Computed values

Calculations on ZnAgAsO4 [Cmcm, no. 63] with HSE yield a computed band gap Eg of 2.39 eV. With GGA-PBEsol, we obtain for Rb2PbSe2O8 [R-3m, no. 166] a θD from the mean sound velocity of 239.0 K. Calculations on TiPtSi [F-43m, no. 216] with r²SCAN yield a Poisson's ratio (Voigt–Reuss–Hill average) of 0.312, a longitudinal wave speed cL in a polycrystal of 5.651 km s⁻¹, a vt (polycrystal) of 2.956 km s⁻¹ and a θD from the mean sound velocity of 383.9 K. With HSE, we obtain for MgZr6Sn [P-6m2, no. 187] a density of states within about 0.2 eV of the Fermi energy of 0.475 states/eV per atom. Calculations on ordered In0.2Ga0.8Sb [I-4m2, no. 119] with GGA-PBEsol yield a Hill shear modulus of 27.83 GPa, an isotropic Young's modulus in the Voigt–Reuss–Hill (VRH) scheme of 70.27 GPa, a C11 of 90.47 GPa, a C12 of 20.97 GPa, a C13 of 36.29 GPa and a C33 of 76.20 GPa. With HSE, we obtain for RbCd4P2As [R-3m, no. 166] a computed band gap Eg of 0.49 eV. With LAK, we obtain for L12 HfPt3 [Pm-3m, no. 221] a cell volume per atom of 16.6 Å³/atom. In the lab, HfPt3 (P63/mmc) shows a volume of 15.83 Å³/atom (diffraction). Calculations on SrGeF6 [Fm-3m, no. 225] (biaxial ε∥ = +2.4%, (111) plane) with DD-r²SCANH+SOC yield a computed band gap Eg of 13.38 eV. Calculations on LiGaC [F-43m] with PET-OMat-S (machine-learned potential) yield a longitudinal wave speed cL in a polycrystal of 7.555 km s⁻¹, a vt (polycrystal) of 4.926 km s⁻¹ and a θD from the mean sound velocity of 737.8 K. Calculations on Li4OI2 [I4/mmm] with r²SCAN+D3(BJ)-ATM (remark: doubtful) yield a hole effective mass mh* harmonically averaged over directions of 1.117 m₀. Calculations on LaRuZn [P-6m2, no. 187] with HSE (remark: doubtful) yield a mean carrier speed at the Fermi energy of 4.848 10⁵ m/s. Calculations on Ga4P3Sb [P3m1] with WC yield an E_f of -0.25 eV per atom. With PET-OMat-S (machine-learned potential), we obtain for Mg3Sc3Rh2 [P-62m] a C11 of 112.7 GPa, a C12 of 57.96 GPa, a C13 of 58.99 GPa, a C33 of 95.52 GPa and a C44 of -10.33 GPa. Calculations on BaRaSe2 [Pmmm, no. 47] (superlattice, 3/3 stacking) with GGA-PBEsol yield a mean electronic dielectric constant ε∞ of 5.409 and a polarization-averaged long-wavelength refractive index of 2.326. Calculations on ordered Sn0.375Si0.125Ge0.5 [Cm, no. 8] ([001] axis strained uniaxially by -3%) with HSE yield a density of states within about 0.2 eV of the Fermi energy of 0.030 states/eV per atom, an elastic strain energy of 6.965 meV/atom and a uniaxial tensile stress (negative in compression) of -2.705 GPa. With AM05, we obtain for LiRh2Ge [Fm-3m, no. 225] (lattice parameters set to LiCu2Ge values) a computed band gap Eg of 0.00 eV. Calculations on Mg3HgS4 [P-43m] (-2.25% uniaxial strain along [001]) with r²SCAN yield a D_calc of 3.580 g/cm³, a ⟨dNN⟩ of 2.460 angstrom, a minimum first-shell distance around Mg of 2.445 angstrom, a longest Mg bond length in the first coordination shell of 2.445 angstrom and a ⟨ε⊥⟩ of 0.945 %. Calculations on Rb5AgC2O6F2 [Pm, no. 6] with GGA-PBEsol yield a cell volume per atom of 18.2 Å³/atom. With r²SCAN+D3(BJ), we obtain for Ca2AgAuCu2Si4 [C222, no. 21] an E_f of -0.42 eV per atom. With r²SCAN+D4, we obtain for RbBeCl3 [Cmc2_1, no. 36] a mean electronic dielectric constant ε∞ of 2.498 and a polarization-averaged long-wavelength refractive index of 1.581. Calculations on Zr2TiNb6 [Fmmm, no. 69] (at 6 GPa) with r²SCAN yield a cell volume per atom of 18.2 Å³/atom. With r²SCAN-L, we obtain for Rh7Sn [Fm-3m, no. 225] a cell volume per atom of 14.7 Å³/atom. Calculations on TaVAl2 [P4/mmm, no. 123] with MACE-MPA-0 (machine-learned potential) yield a cell volume per atom of 15.7 Å³/atom. Calculations on Mo2BC [Amm2, no. 38] with r²SCAN yield a lowest optical phonon frequency at Γ (imaginary shown as negative) of 200.9 1/cm. With HSE, we obtain for GaNbO4 [I-4] a computed smallest direct gap of 6.573 eV. With HSE, we obtain for Al2B4As3Sb3 [P3m1, no. 156] (lattice parameters set to Ga2B4As3Sb3 values) a computed smallest direct gap of 1.048 eV. With r²SCAN+D4, we obtain for Sb2O2Se [P21/m] a cell volume per atom of 23.0 Å³/atom. Calculations on NaCaAsO4 [I-4, no. 82] with RPA@r²SCAN yield an E_f of -2.19 eV per atom. With HSE, we obtain for TaRh2 [Cmcm, no. 63] (biaxial ε∥ = -3.6%, (010) plane) (remark: without LO-TO splitting) a highest phonon wavenumber at q = 0 (without LO–TO splitting) of 266 1/cm. Calculations on Bi2GaO4F [C2/m] with DFT-LDA yield an effective mass of electrons of 0.42 m₀. Calculations on Ga7P3Bi2Sb2 [R3m, no. 160] with GGA-PBEsol yield a lowest optical phonon frequency at Γ (imaginary shown as negative) of 22.88 1/cm. With GGA-PBEsol, we obtain for CaMgTl2Br3Cl3 [P1, no. 1] (remark: doubtful: the cells may differ in a second way, such as a distortion that only some of them made, so their differences needn't come from the stated change) a mean electronic dielectric constant ε∞ of 3.978.